Compound; Symmetry; Case; Theory; Remark; Result; lab value
CaTe2O5; P21/c; -; revPBE+D3; -; static dielectric constant 14; CaTe2O5 (phase not stated): static permittivity = 19.3 (ceramic, at 10 GHz)
α-MoZnO4; -; -; PBE0; -; electronic permittivity 3.25; -
CdEuGeSe4; Ama2; -; optB88-vdW; -; "lattice constant a 10.715 Å; lattice constant b 10.581 Å; lattice constant c 6.754 Å"; a = 10.752, b = 10.627, c = 6.674 Å (293 K, X-ray diffraction, on the paper's own axes)
alpha-quartz-type GaAsO4; -; -; revPBE+D3; -; volume 14 Å³/atom; volume = 13.61 Å³/atom (173 K, diffraction)
Pb2Nb2O15Se4; C2/c; -; HSE06; -; calculated least direct gap 4.06 eV; -
Ga2SrO4; P21/c; -; revPBE; -; "lattice constant a 8.582 Å; lattice constant b 9.199 Å; lattice constant c 10.910 Å; cell angle β 94.12 degrees"; -
CdI2-type ZrSe2; -; -; r2SCAN+D4; the highest of several in any direction; LO phonon at Γ 263 cm⁻¹; -
β-NaFeO2-type GaLiS2; -; -; vdW-DF-cx; -; "lattice constant a 6.530 Å; lattice constant b 7.870 Å; lattice constant c 6.245 Å"; a = 6.516, b = 7.864, c = 6.221 Å (powder X-ray diffraction, on the paper's own axes)
orthorhombic LaScO3; Pnma; -; r2SCAN+D3; -; "lattice constant a 5.775 Å; lattice constant b 8.070 Å; lattice constant c 5.664 Å"; a = 5.791, b = 8.095, c = 5.68 Å (diffraction, on the paper's own axes)
YAG (Al5Y3O12); -; -; revPBE+D3; of the electrons alone, at long wavelengths; "refractive index 1.90; birefringence 0.000"; refractive index = 1.82 (garnet, cubic, at 1064 nm)
Pb2V3O18Se5; Pnma; -; r2SCAN+rVV10; -; spin moment of V 0.70 μB; -
VAgRb2S4; Fddd; -; BLYP; -; formation energy -1.1 eV/atom; -
orthorhombic EuF3; -; -; vdW-DF3-opt2; -; net magnetic moment 1.5 μB/atom; -
rock-salt NaI; -; -; SCAN; -; TO phonon at Γ 119 cm⁻¹; zone-centre TO phonon = 117 cm⁻¹ (infrared reflectivity oscillator fit)
Cs4GeP4Se12; Pca21; on the r2SCAN+rVV10 structure; PBEsol-1/2; -; calculated least direct gap 1.62 eV; -
orthorhombic I; Cmce; on the r2SCAN+rVV10 structure; r2SCANh; -; calculated band gap 1.6 eV; band gap = 1.3 eV
AlGdO3 perovskite; Pnma; -; BLYP; -; electronic permittivity 4.41; -
Al3Pd2Sm; P6/mmm; -; optB88-vdW; -; volume 18 Å³/atom; volume = 17.76 Å³/atom (diffraction)
ZnEu2Ge2OS6; P-421m; -; HSEsol; -; volume 22 Å³/atom; -
tetragonal TiPbO3; P4mm; -; optB88-vdW; -; volume 13 Å³/atom; volume = 12.66 Å³/atom (90 K, diffraction)
layered perovskite Nb2Sr2O7; Cmc21; -; revPBE+D3; -; electronic permittivity 4.65; -
Zr2Ba3S7; P42/mnm; on the r2SCAN+rVV10 structure; DD-RSH-CAM with spin-orbit coupling; -; calculated least direct gap 1.96 eV; band gap = 1.28 eV (single crystal, 295 K, photoluminescence peak)
millerite (NiS); -; -; HSE06+D3; D3 may have made this false; volume 14 Å³/atom; volume = 13.96 Å³/atom (diffraction)
zinc-blende AlSb; -; -; B3LYP; -; lattice constant a 6.243 Å; a = 6.13 Å (zincblende, 293 K)
GaZrPd2; Fm-3m; -; PBE+D3; -; lattice constant a 6.379 Å; a = 6.375 Å (polycrystal, powder XRD)
C14 Ru2Gd; -; -; PBE; -; volume 18 Å³/atom; -
AlScO3 perovskite; Pnma; -; optB86b-vdW; -; bulk modulus 217 GPa; bulk modulus = 232 GPa (orthorhombic perovskite, 298 K)
MoBr3; Pmmn; -; optB86b-vdW; -; "lattice constant a 6.021 Å; lattice constant b 11.397 Å; lattice constant c 6.589 Å"; a = 6.077, b = 11.442, c = 6.605 Å (X-ray diffraction, on the paper's own axes)
YbB6; Pm-3m; -; HSE06; -; volume 10 Å³/atom; -
rock-salt KCl; Fm-3m; -; LAK; -; volume 30 Å³/atom; volume = 30.94 Å³/atom (diffraction)
LaTe3; Cmcm; -; revPBE+D3; -; volume 30 Å³/atom; -
Au2V; Cmcm; -; MACE-MPA-0 (a learned potential that was trained on PBE), at its own relaxed structure and not DFT's; in space group I4/mmm; formation energy 0.0 eV/atom; -